Calculated properties

PET-MAD-S 1.6 (machine-learned potential) gives m-ZrO2 (-0.8% biaxial strain in the (100) plane) a ΔE vs. the undeformed cell of 1.771 meV/atom and an average of the two in-plane principal stresses (tension taken as positive) of -2.993 GPa.
MACE-MPA-0+D3(BJ) (machine-learned potential) gives Ba2TiSiO6 in Fm-3m a softest optical mode frequency at q = 0 (negative if unstable) of 123.8 cm⁻¹.
r2SCAN predicts that a two-dimensional (2D) nanosheet of PtSe2 (+1.2% biaxial strain in its plane) has a ΔE vs. the undeformed cell of 3.412 meV/atom and an average in-plane stress (tensile positive) of 1.205 N/m.
PBE predicts that HfSnO4 in Cmmm (-0.8% biaxial strain in the (100) plane) has a conduction-band effective mass of 0.33 m₀.
PBE predicts that Na6AsPO8 in P23 (at 5 GPa) (remark: doubtful: the cell isn't fully relaxed) has a direction-averaged hole mass mh (harmonic mean) of 4.369 m₀.
optB88-vdW gives NbNi9Al2 in P4/mmm an average volume per atom of 12 Å³/atom.
r2SCAN predicts that a two-dimensional (2D) nanosheet of ordered InSe0.5S0.5 has a computed minimum vertical band gap of 2.143 eV.
PBE gives In2GaAlP4 in P-4m2 a calculated density of 3.980 g/cc, an average nearest-neighbor distance ⟨dNN⟩ of 2.445 Å, an a-axis length of 4.044 Å, a unit-cell parameter c of 11.49 Å and a mean bond length between the P site and its 4 nearest neighbours of 2.482 Å.
In experiments on MgO (Fm-3m), the volume is 9.35 Å³/atom (300 K, diffraction). PBE+D4 predicts that MgO in Pm-3n has an average volume per atom of 15 Å³/atom.
TASK predicts that Ge3C5 in Cm (remark: doubtful) has a direction-averaged hole mass mh (harmonic mean) of 0.355 m₀.
r2SCAN predicts that HfZr2S6 in P-3m1 has a computed Eg of 1.2 eV.
rev-vdW-DF2 gives hexagonal GeSb4Te7 in P-3m1 an average volume per atom of 32 Å³/atom.
PET-OMat-S (machine-learned potential) gives ScBi2TiO6 in R3 a polycrystalline shear modulus in the Voigt-Reuss-Hill approximation of 37.89 GPa, an isotropic Young's modulus in the Voigt–Reuss–Hill (VRH) scheme of 101.8 GPa, a c11 of 193.7 GPa, a c12 of 114.5 GPa, a c13 of 83.62 GPa and a c33 of 105.3 GPa.
HSE06 predicts that CdHgSTe in P3m1 (+1.6% biaxial strain in the (0001) plane) has a computed Eg of 0.0 eV.
PET-OMat-S (machine-learned potential) gives Cu5AuSn2 in Amm2 (remark: without LO-TO splitting) a top zone-centre optical mode of 198 cm⁻¹.
When SnO2 (P42/mnm) is measured, the electron mass is 0.3 m_e (density-of-states). PBEsol predicts that SnO2 in C222_1 has a conduction-band effective mass of 0.47 m₀.
PBE predicts that Hf2ZrC2N in P3m1 (+2.4% biaxial strain in the (0001) plane) has a relative change in the (0001) interplanar spacing of -1.200 %.
r2SCAN predicts that TaTe2 in P63/mmc has a density of states within about 0.2 eV of the Fermi energy of 0.877 states/eV per atom.
PBEsol predicts that Li2Cu2NCl in Immm (+1.5% biaxial strain in the (010) plane, other dimensions held) has a ΔE vs. the undeformed cell of 1.565 meV/atom and an average of the two in-plane principal stresses (tension taken as positive) of 1.007 GPa.
LDA predicts that TaW2N3 in R32 (+3% biaxial strain in the (0001) plane, other dimensions held) has a density of states within about 0.2 eV of the Fermi energy of 0.505 states/eV per atom.
CHGNet 0.3.0 (machine-learned potential) gives HfNbV2O8 in P2/m (+4.5% biaxial strain in the (001) plane, other dimensions held) a ΔE vs. the undeformed cell of 58.63 meV/atom and an average of the two in-plane principal stresses (tension taken as positive) of 16.85 GPa.
r2SCAN+rVV10 predicts that Mg2Pd3O8 in P6_3mc (+3.38% shear strain between [1-100] and [0001]) (remark: doubtful: the k-points may have missed a band edge, or a crossing of bands) has a direction-averaged hole mass mh (harmonic mean) of 4.218 m₀.
Measurements on unstrained GaAs0.5Sb0.5 (alloy, F-43m) find a band gap of 0.81 eV. HSE06 gives CuAu-ordered GaAs0.5Sb0.5 (on the lattice of Al2AsSb) a computed minimum vertical band gap of 0.381 eV.
r2SCAN predicts that a sheet of HfSnSe2Te2 (+4.8% biaxial strain in its plane) (remark: doubtful) has a density of states within about 0.2 eV of the Fermi energy of 0.223 states/eV per atom.
LDA gives ordered MoSe0.25Te1.75 in P3m1 (+0.5% uniaxial strain along [1-100]) a direction-averaged hole mass mh (harmonic mean) of 1.179 m₀, a ΔE vs. the undeformed cell of 0.245 meV/atom and a σ (uniaxial, tension positive) of 0.650 GPa.
PBE+D3 predicts that NaI in Fm-3m (-4.5% uniaxial strain along [111], other dimensions held) has a conduction-band effective mass of 0.27 m₀.
PBE predicts that a two-dimensional (2D) nanosheet of Sn4Se3S3Te2 (remark: doubtful) has a WF of 5.4 eV.
PBEsol gives FeCoPdCu in Pmmm an average volume per atom of 12 Å³/atom.
PET-OMat-S (machine-learned potential) gives Hf3Ru3BiAsP in P-6 (at 5 GPa) an average volume per atom of 17 Å³/atom.
PBEsol predicts that InGaBN3 in Cm has a conduction-band effective mass of 0.21 m₀.
SevenNet-l3i5 (machine-learned potential) predicts that CuBiO2 in R-3m has an average volume per atom of 14 Å³/atom.
PBEsol predicts that a sheet of MoSe2 has a computed Eg of 1.6 eV.